Calculated properties

crystal & symmetry & method & volume per atom [Å³/atom] & measured \\
\hline
TeO2 & P21/c & r2SCAN+rVV10 & 14.9 & TeO2 (P41212): volume 14.70 Å³/atom (diffraction) \\
beryllium silicon nitride & I$\bar{4}$2d & r2SCAN & 8.6 & BeSiN2 (Pna21): volume 8.36 Å³/atom (diffraction) \\
normal spinel magnesium orthostannate & - & HSEsol & 11.0 & - \\
Cd$_2$O(CO$_3$) & Pnma & r2SCAN & 12.9 & - \\
wolframite-type magnesium tungstate & P2/c & r2SCAN & 10.9 & volume 10.98 Å³/atom (diffraction) \\
CsNaAl$_2$Te$_2$S$_2$ & P$\bar{1}$ & r2SCAN+rVV10 & 31.6 & - \\
wurtzite gallium arsenide & P6$_3$mc & r2SCAN+rVV10 & 22.5 & GaAs (F-43m): volume 22.59 Å³/atom (diffraction) \\
KLi$_8$Ba$_{15}$Sc$_8$Si$_{16}$ & P1 & r2SCAN+rVV10 & 28.4 & - \\
Ge6Si6PS26 & P1 & r2SCANh & 23.2 & - \\
La2AcS4 & Cmcm & PBEsol & 26.9 & - \\
Hf-Zr-Ru-Pd compound HfZr$_2$Ru$_2$Pd$_2$ & I4/mmm & r2SCAN & 17.1 & - \\
Rb2HI & R-3m & r2SCAN+rVV10 & 37.3 & - \\